First-principles data

[DFT-PBEsol] KCr₃O₈ [C2/m, monoclinic]: min. Cr–1NN distance = 1.607 Å, distance from Cr to its farthest first-shell neighbor = 1.920 Å
[PET-OMat-S (machine-learned potential)] HfWNbC3 [P3m1]: bulk modulus = 286 GPa
[CHGNet 0.3.0 (machine-learned potential)] SrFe₂ZrO₆ [R32, rhombohedral] (remark: without LO-TO splitting): highest Γ-point phonon frequency = 584 1/cm
[PET-OMAD-S (machine-learned potential)] Ga₂AlAs₃ [Cm, monoclinic]: G_Hill = 36.77 GPa, E_Hill = 92.75 GPa, highest Γ-point phonon frequency of the simulation cell = 346.8 1/cm, configurational energy (Imm2 ordering taken as zero) = -0.590 meV/atom
[DFT-PBEsol] ZrHfO4 [R-3m]: lattice constant a = 3.571 Å, c-axis lattice parameter = 17.50 Å, mass per unit volume = 8.604 g/cm³, mean nearest-neighbor separation = 2.185 Å
[MACE-MPA-0 (machine-learned potential)] TlGaPAs [P3m1, trigonal], -1% uniaxial strain along [0001]: elastic strain energy = 0.676 meV/atom, stress along the uniaxial loading direction (positive for tension) = -0.834 GPa
[vdW-DF-C09] rhombohedral elemental bismuth: highest Γ-point phonon frequency of the simulation cell = 100.5 1/cm
[DFT-PBE] KSrCO₃F [P6̄m2, hexagonal], -2% biaxial strain in the (0001) plane: lattice constant a = 5.221 Å, c-axis lattice parameter = 4.805 Å, mass per unit volume = 3.012 g/cm³, mean nearest-neighbor separation = 1.851 Å, min. Sr–1NN distance = 2.402 Å, distance from Sr to its farthest first-shell neighbor = 2.618 Å; vs measured: unstrained KSrCO3F (P-6m2): a = 5.26, c = 4.696 Å
[DFT-PBEsol] rutile-type manganous fluoride, +1.2% biaxial strain in the (001) plane (remark: not the ground state): V/N = 13.4 A^3/atom; vs measured: unstrained MnF2 (P42/mnm): volume 13.11 Å³/atom (diffraction)
[DFT-PBEsol] cubic CaTiO3 [Pm-3m], at 2.5 GPa: G_Hill = 114.4 GPa, E_Hill = 288.3 GPa, c11 = 387.1 GPa, c12 = 106.2 GPa, c44 = 99.76 GPa, νH = 0.260; vs measured: CaTiO3 (Pnma) at ambient pressure: shear modulus 106 GPa (ultrasonic interferometry); CaTiO3 (perovskite, Pnma) at ambient pressure: Poisson's ratio 0.25
[PET-OMAD-S (machine-learned potential)] ZrTi₅N₆ [C2/m, monoclinic]: lowest optical-branch frequency at the BZ center (negative for an imaginary mode) = 160.6 1/cm
[DFT-PBEsol] TaW [Cmmm, orthorhombic]: lattice constant a = 3.204 Å, cell length b = 4.563 Å, c-axis lattice parameter = 4.514 Å, mass per unit volume = 18.36 g/cm³, mean nearest-neighbor separation = 2.768 Å, min. Ta–1NN distance = 2.768 Å